Compound  Symmetry  Method  Remark  Result  lab value
InCu3Te4  P-4m2  Boltzmann equation in r2SCAN+rVV10  without scattering by electrons; metallic, and in good metals electrons carry most of the heat; the lattice part leaves out scattering by electrons, so may be too high  r2SCAN Boltzmann-transport lattice thermal conductivity anisotropy (highest/lowest direction) at 300 K 1.50; smallest principal value of the lattice thermal conductivity tensor at 300 K from the Boltzmann transport equation with r²SCAN 4.50 W m-1 K-1; isotropically averaged lattice contribution to the thermal conductivity at 300 K (vdW-corrected r2SCAN) 6.01 W m-1 K-1  -
InGeAs  Imm2  Boltzmann equation in r2SCAN+rVV10  without scattering by electrons  r2SCAN Boltzmann-transport lattice thermal conductivity anisotropy (highest/lowest direction) at 300 K 1.24; smallest principal value of the lattice thermal conductivity tensor at 300 K from the Boltzmann transport equation with r²SCAN 14.05 W m-1 K-1; isotropically averaged lattice contribution to the thermal conductivity at 300 K (vdW-corrected r2SCAN) 15.6 W m-1 K-1  -
ZnBeGe2As4  I-42m  Boltzmann equation in r2SCAN+rVV10  without scattering by electrons  r2SCAN Boltzmann-transport lattice thermal conductivity anisotropy (highest/lowest direction) at 300 K 1.31; smallest principal value of the lattice thermal conductivity tensor at 300 K from the Boltzmann transport equation with r²SCAN 24.99 W m-1 K-1; isotropically averaged lattice contribution to the thermal conductivity at 300 K (vdW-corrected r2SCAN) 30.2 W m-1 K-1  -
Sn2Sc2Sr2O  I4/mmm  Boltzmann equation in r2SCAN  without scattering by electrons; metallic, and in good metals electrons carry most of the heat; the lattice part leaves out scattering by electrons, so may be too high  r2SCAN Boltzmann-transport lattice thermal conductivity anisotropy (highest/lowest direction) at 300 K 3.24; κ_lat along the lowest-conductivity axis (T = 300 K, r²SCAN) 1.87 W m-1 K-1; isotropic average of the lattice thermal conductivity tensor at 300 K (Boltzmann transport, r2SCAN meta-GGA) 4.67 W m-1 K-1  -
Gd3AlO6  Cmc21  Boltzmann equation in r2SCAN  without scattering by spins  r2SCAN Boltzmann-transport lattice thermal conductivity anisotropy (highest/lowest direction) at 300 K 1.64; smallest principal value of the lattice thermal conductivity tensor at 300 K from the Boltzmann transport equation with r²SCAN 3.71 W m-1 K-1; isotropic average of the lattice thermal conductivity tensor at 300 K (Boltzmann transport, r2SCAN meta-GGA) 4.79 W m-1 K-1; direction-averaged κL (r2SCAN, 300 K, 20 nm grains) 1.93 W m-1 K-1  -
FeY2SbO7  Imma  Boltzmann equation in r2SCAN  without scattering by spins  r2SCAN Boltzmann-transport lattice thermal conductivity anisotropy (highest/lowest direction) at 300 K 1.17; smallest principal value of the lattice thermal conductivity tensor at 300 K from the Boltzmann transport equation with r²SCAN 1.99 W m-1 K-1; r²SCAN-calculated mean κph at 300 K 2.19 W m-1 K-1  -
SrGeN  P4/nmm  Boltzmann equation in r2SCAN  without scattering by electrons; metallic, and in good metals electrons carry most of the heat; the lattice part leaves out scattering by electrons, so may be too high  r2SCAN Boltzmann-transport lattice thermal conductivity anisotropy (highest/lowest direction) at 300 K 1.11; κ_lat along the lowest-conductivity axis (T = 300 K, r²SCAN) 3.90 W m-1 K-1; isotropic average of the lattice thermal conductivity tensor at 300 K (Boltzmann transport, r2SCAN meta-GGA) 4.05 W m-1 K-1  -
Nd2C2S  C2/c  Boltzmann equation in r2SCAN  without scattering by electrons; metallic, and in good metals electrons carry most of the heat; the lattice part leaves out scattering by electrons, so may be too high  r2SCAN Boltzmann-transport lattice thermal conductivity anisotropy (highest/lowest direction) at 300 K 1.37; smallest principal value of the lattice thermal conductivity tensor at 300 K from the Boltzmann transport equation with r²SCAN 4.05 W m-1 K-1; r²SCAN-calculated mean κph at 300 K 4.86 W m-1 K-1  -
CoPtF6  R-3  Boltzmann equation in r2SCAN  without scattering by spins  r2SCAN Boltzmann-transport lattice thermal conductivity anisotropy (highest/lowest direction) at 300 K 1.46; smallest principal value of the lattice thermal conductivity tensor at 300 K from the Boltzmann transport equation with r²SCAN 8.80 W m-1 K-1; r²SCAN-calculated mean κph at 300 K 10.16 W m-1 K-1  -
SnZnCu2Te2Se2  C2  Boltzmann equation in r2SCAN+rVV10  without scattering by electrons  r2SCAN Boltzmann-transport lattice thermal conductivity anisotropy (highest/lowest direction) at 300 K 1.11; smallest principal value of the lattice thermal conductivity tensor at 300 K from the Boltzmann transport equation with r²SCAN 6.50 W m-1 K-1; isotropic average of the lattice thermal conductivity tensor at 300 K (Boltzmann transport, r2SCAN meta-GGA) 6.95 W m-1 K-1  -
PtSiSb  Pbca  Boltzmann equation in r2SCAN  -  r2SCAN Boltzmann-transport lattice thermal conductivity anisotropy (highest/lowest direction) at 300 K 1.73; smallest principal value of the lattice thermal conductivity tensor at 300 K from the Boltzmann transport equation with r²SCAN 11.51 W m-1 K-1; mean phonon Γ/ω (r2SCAN, 300 K) 0.5 %; isotropic average of the lattice thermal conductivity tensor at 300 K (Boltzmann transport, r2SCAN meta-GGA) 15.43 W m-1 K-1  -
Cu3CsS3  Pm-3n  Boltzmann equation in r2SCAN  without scattering by electrons; metallic, and in good metals electrons carry most of the heat; the lattice part leaves out scattering by electrons, so may be too high  r2SCAN Boltzmann-transport lattice thermal conductivity anisotropy (highest/lowest direction) at 300 K 1.00; κ_lat along the lowest-conductivity axis (T = 300 K, r²SCAN) 3.55 W m-1 K-1; isotropic average of the lattice thermal conductivity tensor at 300 K (Boltzmann transport, r2SCAN meta-GGA) 3.55 W m-1 K-1  -
R-phase FeBiO3  -  Boltzmann equation in r2SCAN  without scattering by spins  r2SCAN Boltzmann-transport lattice thermal conductivity anisotropy (highest/lowest direction) at 300 K 1.04; smallest principal value of the lattice thermal conductivity tensor at 300 K from the Boltzmann transport equation with r²SCAN 3.40 W m-1 K-1; r²SCAN-calculated mean κph at 300 K 3.5 W m-1 K-1  thermal conductivity 2.17 W/(m K) (295 K, optothermal Raman thermometry)
IrNa4O4  I4/m  Boltzmann equation in r2SCAN  without scattering by spins  r2SCAN Boltzmann-transport lattice thermal conductivity anisotropy (highest/lowest direction) at 300 K 1.16; smallest principal value of the lattice thermal conductivity tensor at 300 K from the Boltzmann transport equation with r²SCAN 4.16 W m-1 K-1; r²SCAN-calculated mean κph at 300 K 4.6 W m-1 K-1  -
Sc4Ga2O  I4/mmm  Boltzmann equation in r2SCAN  without scattering by electrons; metallic, and in good metals electrons carry most of the heat; the lattice part leaves out scattering by electrons, so may be too high  r2SCAN Boltzmann-transport lattice thermal conductivity anisotropy (highest/lowest direction) at 300 K 2.92; smallest principal value of the lattice thermal conductivity tensor at 300 K from the Boltzmann transport equation with r²SCAN 2.87 W m-1 K-1; isotropic average of the lattice thermal conductivity tensor at 300 K (Boltzmann transport, r2SCAN meta-GGA) 6.55 W m-1 K-1  -
ordered Mg0.8Cd0.2Te  P3m1  Boltzmann equation in r2SCAN+rVV10  -  r2SCAN Boltzmann-transport lattice thermal conductivity anisotropy (highest/lowest direction) at 300 K 1.68; smallest principal value of the lattice thermal conductivity tensor at 300 K from the Boltzmann transport equation with r²SCAN 3.95 W m-1 K-1; mean fractional phonon linewidth at T = 300 K from r²SCAN Boltzmann transport calculations 1.20 %; isotropic average of the lattice thermal conductivity tensor at 300 K (Boltzmann transport, r2SCAN meta-GGA) 5.74 W m-1 K-1  -